Computed values

[PET-OMat-S (machine-learned potential)] Au2Mo (Cmcm) (remark: without LO-TO splitting): maximum zone-center phonon frequency (no LO-TO splitting) = 212 cm^-1
[PBEsol] Zn3CdS2Se2 (Pmm2) (remark: without LO-TO splitting): maximum zone-center phonon frequency (no LO-TO splitting) = 306 cm^-1
[optPBE-vdW] HfIrCuIn (F-43m) (remark: without LO-TO splitting): maximum zone-center phonon frequency (no LO-TO splitting) = 154 cm^-1
[PET-OMAD-S (machine-learned potential)] Hf5MoC6 (C2/m) (remark: without LO-TO splitting): maximum zone-center phonon frequency (no LO-TO splitting) = 687 cm^-1
[r²SCAN] ZnLi3Ni8Ge4 (I4/mmm) (remark: without LO-TO splitting): maximum zone-center phonon frequency (no LO-TO splitting) = 515 cm^-1
[PBEsol] Ni5Fe2Cr (I4/mmm) (remark: doubtful; without LO-TO splitting): maximum zone-center phonon frequency (no LO-TO splitting) = 305 cm^-1
[SevenNet-0 (machine-learned potential)] BiMn2Na3O6 (C2) (remark: without LO-TO splitting): maximum zone-center phonon frequency (no LO-TO splitting) = 474 cm^-1
[PBEsol] MoNbO5 (Pmma) (remark: without LO-TO splitting): maximum zone-center phonon frequency (no LO-TO splitting) = 777 cm^-1
[SevenNet-l3i5 (machine-learned potential)] Co2AgCu2In (P-6m2) (remark: without LO-TO splitting): maximum zone-center phonon frequency (no LO-TO splitting) = 230 cm^-1
[r²SCAN] PtCoSi4 (P4/mmm) (remark: without LO-TO splitting): maximum zone-center phonon frequency (no LO-TO splitting) = 422 cm^-1
[PET-OMAD-S+D3(BJ) (machine-learned potential)] C5H6O2 (P2_1/c), under an applied pressure of 1.5 GPa (remark: without LO-TO splitting): maximum zone-center phonon frequency (no LO-TO splitting) = 3131 cm^-1
[AM05] B1 PbS, (110) in-plane biaxial strain of +0.5% (remark: without LO-TO splitting): maximum zone-center phonon frequency (no LO-TO splitting) = 84 cm^-1; vs observed: unstrained PbS (Fm-3m): highest zone-centre phonon 65 cm⁻¹ (at 300 K)